Computed values

| formula | space group | system | experimental value | theory | V/N [Å3/atom] |
|---|---|---|---|---|---|
| M'-TaYO4 | - | +1% uniaxial strain along [001] | unstrained TaYO4 (P2/c): volume 12.21 Å³/atom (diffraction) | GGA-PBEsol | 12.2 |
| rock-salt TiN | Fm-3m | -1% biaxial strain in the (110) plane | unstrained TiN (Fm-3m): volume 9.49 Å³/atom (diffraction) | MEAM (force field) | 9.4 |
| SnSi6C7 | R3m, no. 160 | - | - | GGA-PBE | 11.3 |
| VCrS4 | Cmmm, no. 65 | - | - | PET-OMat-S (machine-learned potential) | 17.7 |